DFT results

compound  space group  system  theory  volume per atom [Å^3/atom]  measured
MnSe (manganese selenide)  R-3m, no. 166  (0001)-plane biaxial strain: -2%  MACE-MPA-0 (machine-learned potential)  19.6  unstrained MnSe (P63mc): volume 24.70 Å³/atom (diffraction)
GaSc4N5  R-3m  -  DFT-PBEsol  10.8  -
ordered Si0.5Ge0.5  Pmm2, no. 25  (001)-plane biaxial strain: +0.8%  vdW-DF  23.6  -
ordered Zr0.5Hf0.5O2  P21, no. 4  -  DFT (LDA)  11.2  -